DFT results

ZrTl₂Br₅I (I4mm, #107), at the lattice parameters of Cs₂ZrBr₅I
functional: DFT (LDA)
calculated minimum vertical band gap: 1.975 eV

manganese ruthenium silicide (Mn₂RuSi) (F4̄3m, #216)
functional: DFT (LDA)
remark: doubtful
calculated band-gap energy: 0.00 eV

bismuth triselenide (Bi₂Se₃) (P3̄m1, #164)
functional: HSE06+D3(BJ)
calculated band-gap energy: 0.97 eV
experiment: Bi2Se3 (trigonal layered, R-3m): band gap 0.2 eV (optical measurement)

NbW2MoB4 (Amm2)
functional: PET-MAD-S 1.6 (machine-learned potential)
isotropic shear modulus μ (Hill approximation): 172.7 GPa
polycrystalline Young's modulus (Hill): 423.2 GPa
νH: 0.226
speed of sound (longitudinal, polycrystalline): 6.434 km s⁻¹
polycrystalline shear wave velocity: 3.831 km s⁻¹
elastic-constant Debye temperature TD: 575.2 K

calcium platinum phosphide (CaPtP) (P6₃/mmc, #194)
functional: DFT (PBEsol)
calculated band-gap energy: 0.00 eV

strontium orthogermanate (Sr₂GeO₄) (P2₁/m, #11), under 2 GPa pressure
functional: WC
mean atomic volume: 15.0 Å3/atom

AlGa₃P₂As₂ (Pmm2, #25)
functional: GW (G₀W₀@HSE06)
calculated minimum vertical band gap: 2.269 eV

Al₂In₂AsSb₃ (R3m, #160)
functional: MACE-MPA-0 (machine-learned potential)
E_f: -0.15 eV atom⁻¹